Within HSE, monoclinic CoPtSe4 (space group C2/m) is found to have a computed band gap of 0.00 eV.
Within GGA-PBEsol, tetragonal MgAl2Ga (space group I-4m2) (with the lattice vectors of MgIn2Ga) is found to have a computed band gap of 0.00 eV.
Cu6CoNi (space group P-6m2) was studied in SCAN, where its computed band gap equals 0.00 eV.
Within GGA-PBEsol, rhombohedral KYIn2Cl6 (space group R3) (R3 configuration, 40% heteroatomic pairs) (remark: doubtful: a label or description may not fit the structure that was computed) is found to have a computed band gap of 3.13 eV.
orthorhombic La4NiPdN4 (space group Cmmm) (biaxial ε_∥ = +3.6%, (001) plane) was studied in r²SCAN, where its computed band gap equals 0.00 eV.
orthorhombic HfGeSeTe3 (space group Cmc2_1) (at a pressure of 4 GPa) was studied in rev-vdW-DF2, where its computed band gap equals 0.00 eV.
Within DSH+SOC, orthorhombic SnSSe (space group Ima2) is found to have a computed band gap of 3.33 eV. In the lab, SnSSe (alloy, P-3m1) shows a band gap of 1.59 eV (nanostructure, diffuse reflectance).
Within r²SCAN, VCo2Si3 (space group R3m) is found to have a computed band gap of 0.00 eV.
Within HSE, tetragonal Ca2TaCo4Si3 (space group P-4m2) (with the lattice vectors of Ca2TaIr4Si3) is found to have a computed band gap of 0.00 eV.
cubic perovskite TlNiF3 (space group Pm-3m) (biaxial ε_∥ = -2%, (110) plane) was studied in r²SCAN, where its computed band gap equals 2.71 eV.
Within HSE, hexagonal NbTaAl (space group P6_3/mmc) is found to have a computed band gap of 0.00 eV.
trigonal In2CuAu3Sn3 (space group P3m1) was studied in GGA-PBEsol, where its computed band gap equals 0.00 eV.